First-principles data

DFT (PBEsol) run on AlBPSb in P3m1, +2.4% uniaxial strain along [0001], other dimensions held finished: elastic strain energy = 7.400 meV atom⁻¹, uniaxial stress (+ tensile, − compressive) = 5.021 GPa
DFT (PBEsol) run on alpha-Al, uniaxial strain ε = +1% along [110] finished: ρ = 2.754 g/cm3, mean nearest-neighbour distance = 2.828 Å, min. Al–1NN distance = 2.828 Å, d_max from Al to its first coordination shell = 2.867 Å, strain averaged over the two transverse directions = -0.223 %; vs experimental value: unstrained Al (Fm-3m): density = 2.699 g/cm³ (298 K, hard drawn)
PET-OMAD-S (machine-learned potential) run on hcp Sc, P = 6 GPa finished: C44 = 29.99 GPa, ν_VRH = 0.297, aggregate compressional wave velocity VP = 5.515 km s⁻¹, transverse sound velocity vt of the polycrystalline aggregate = 2.961 km s⁻¹, θD from elastic constants = 355.6 K; vs experimental value: Sc (P63/mmc) at ambient pressure: C44 = 27.7 GPa (single crystal), longitudinal speed of sound = 5.57 km/s (polycrystal, transducer transit time), transverse speed of sound = 3.07 km/s (polycrystal, transducer transit time), Debye temperature = 360 K (compiled low-temperature limit); Sc (α, P63/mmc) at ambient pressure: Poisson's ratio = 0.279
MACE-MPA-0 (machine-learned potential) run on AlBP2 in R3m, -0.5% biaxial strain in the (11-20) plane finished: atomic volume = 16 Å^3/atom
DFT (r2SCAN) run on CaAl2Ge2 in P-3m1 finished: density of states within about 0.2 eV of the Fermi energy = 0.061 states/eV per atom
GW (G₀W₀@PBE) run on AlBN2 in P-4m2, tetragonal, sheared by +4.5% between the [001] and [100] axes finished: computed Eg (direct) = 4.548 eV
DFT-LDA run on ZrSiC2 in P3m1, trigonal (remark: without LO-TO splitting) finished: top zone-centre optical mode = 774 cm⁻¹
DFT (PBEsol) run on InCu2Sb in P-6m2, hexagonal finished: unit cell dimension a = 4.111 Å, lattice constant c = 4.997 Å, ρ = 8.256 g/cm3, mean nearest-neighbour distance = 2.580 Å
PET-OMAD-S (machine-learned potential) run on Ba3SrCl8 in Pm-3m finished: transverse sound velocity vt of the polycrystalline aggregate = 1.703 km s⁻¹, θD from elastic constants = 182.3 K
mBJ run on Ge2STe in R3m, rhombohedral, under biaxial strain of +1.5% in the (0001) plane finished: harmonic average of the effective mass of holes over crystal directions = 0.130 m_e
DFT (PBEsol) run on TaTiC2 in P4/nmm, 2 + 2 superlattice finished: atomic volume = 10 Å^3/atom
DFT (PBEsol) run on HgTe in F-43m, at 4 GPa finished: bulk modulus B0 = 63 GPa; vs experimental value: HgTe (F-43m) at ambient pressure: bulk modulus = 42.3 GPa